## rock-salt MgS (Fm$\bar{3}$m), (001) surface plane, 13.1 Å thick layer
PW91 results
ionization potential (IP): 5.58 eV

## magnesium telluride MgTe (P6$_3$mc), (10$\bar{1}$0) surface plane, 11.8 Å thick layer
PBEsol results
ionization potential (IP): 5.69 eV

## In$_5$GaSe$_4$S$_2$ (Cm), isolated sheet, number of layers: 1
rev-vdW-DF2 results
remark: doubtful
ionization potential (IP): 6.19 eV

## indium antimonide InSb, (110) surface plane, 13.9 Å thick layer
PBE results
ionization potential (IP): 4.40 eV
lab value: ionisation energy 4.77 eV (single crystal, (110) face, photoelectric threshold)

## Ga5P3As2 (I-4m2), (100) surface, 7.9 Å film
PBE+D4 results
ionization potential (IP): 5.20 eV

## ordered Mg$_{0.25}$Cd$_{0.75}$O (Cm), (010) surface plane, 8.9 Å thick layer
LDA results
ionization potential (IP): 6.12 eV

## rock-salt NaBr, (110) surface plane, 4.2 Å thick layer
PBEsol results
ionization potential (IP): 6.20 eV

## Pb$_6$S$_5$Se (P$\bar{3}$m1), (10$\bar{1}$0) surface plane, 7.3 Å thick layer
HSE06 results
ionization potential (IP): 5.48 eV

## In2PBr (Pmn21), sheet, 2 layers
HSE06@PBE results
remark: doubtful: the k-points may have missed a band edge, or a crossing of bands
ionization potential (IP): 5.91 eV

## ordered Ga$_{0.5}$Al$_{0.5}$P (R3m), (11$\bar{2}$0) surface plane, 5.8 Å thick layer
RPBE results
ionization potential (IP): 5.40 eV

## ordered Sc$_{0.5}$In$_{0.5}$N (P3m1), (11$\bar{2}$0) surface plane, 3.6 Å thick layer
PBEsol results
ionization potential (IP): 4.52 eV

## tetragonal ZrO$_2$, (100) surface plane, 7.2 Å thick layer
revTPSS results
ionization potential (IP): 5.84 eV

## H$_2$FeO$_2$, Fe-site Mn in a sheet, 1/7 substitution
PBEsol results
remark: doubtful: the cells may differ in a second way, such as a distortion that only some of them made, so their differences needn't come from the stated change
ionization potential (IP): 1.65 eV

## tin fluoride SnF$_4$ (I4/mmm), isolated sheet, thickness of 2 layers
HSE06@PBE results
ionization potential (IP): 12.61 eV

## baddeleyite-type TiO2 (P21/c), (001) surface, 10.0 Å film
PBE results
ionization potential (IP): 7.63 eV
lab value: TiO2 (P42/mnm): ionisation energy 7.57 eV (single crystal, (001) face, UPS work function plus XPS valence-band edge)

## In3Al2GaP3As3 (Cm), (010) surface, 12.3 Å film
MS2 results
ionization potential (IP): 5.42 eV